vdW-DF3-opt2 gives triclinic CuWO4 a bulk modulus K of 111 GPa. Experiment gives it a bulk modulus of 139 GPa (triclinic cuproscheelite, high-pressure powder x-ray diffraction).
r2SCAN, Reuss's bound at 300 K predicts that Cr2GeC MAX phase has a bulk modulus K of 112 GPa. Measurements on it find a bulk modulus of 169 GPa (anvil cell compression).
r2SCAN+rVV10 predicts that wurtzite AlN (P63mc) has a bulk modulus K of 212 GPa. Experimentally, AlN (P63mc) has a bulk modulus of 208 GPa (wurtzite, powder, high-pressure XRD).
PBE predicts that tetragonal NaBH4 (P42/nmc) has a bulk modulus K of 19 GPa. In the lab, it shows a bulk modulus of 22.2 GPa (tetragonal).
optB86b-vdW gives sylvanite (AgAuTe4) a bulk modulus K of 38 GPa. Experimentally, it has a bulk modulus of 41.1 GPa (low-pressure monoclinic P2/c, single crystal, 300 K, high-pressure XRD).
PBEsol, Reuss's bound at 300 K, on the crystal relaxed again in that predicts that naquite (FeSi) has a bulk modulus K of 230 GPa. When it is measured, the bulk modulus is 176 GPa (B20, single crystal, single-crystal X-ray diffraction).
vdW-DF3-opt2 predicts that wulfenite (PbMoO4) (I41/a) has a bulk modulus K of 74 GPa. Measurements on it find a bulk modulus of 70.71 GPa (298 K, adiabatic, Hill average from single-crystal elastic constants, ultrasonic pulse).
B3LYP gives RhSb3 (Im-3) a bulk modulus K of 86 GPa. In the lab, RhSb3 (Im-3) shows a bulk modulus of 95 GPa (skutterudite, powder, 298 K, Birch fit below 10 GPa, B0' fixed at 6, high-pressure XRD).
optB86b-vdW predicts that orthorhombic CdSb (Pbca) has a bulk modulus K of 44 GPa.
MS2 gives orthorhombic NaMnF3 (Pnma) a bulk modulus K of 66 GPa.
AFQMC, under hydrostatic pressure gives fluorite CdF2 (r²SCAN-relaxed geometry) (remark: in a supercell of 6 atoms, carried to the infinite crystal by the RPA) a bulk modulus K of 119 GPa. Experiment gives CdF2 (Fm-3m) a bulk modulus of 105.4 GPa (adiabatic).
HSE06 predicts that monoclinic Ca4LaO(BO3)3 (Cm) has a bulk modulus K of 99 GPa.
PBE predicts that Cr3C2 (Pnma) has a bulk modulus K of 322 GPa. Measurements on it find a bulk modulus of 319 GPa (polycrystal, ultrasonic interferometry).
PBEsol, Reuss's bound, as under hydrostatic pressure gives calcite-type MgCO3 a bulk modulus K of 107 GPa. When it is measured, the bulk modulus is 117 GPa.
HSE06+D3 predicts that Os (P63/mmc) has a bulk modulus K of 488 GPa. When it is measured, the bulk modulus is 373 GPa (polycrystal, 298 K).
r2SCAN+rVV10 gives tetragonal CaWO4 (I41/a) a bulk modulus K of 89 GPa. In experiments on it, the bulk modulus is 78 GPa.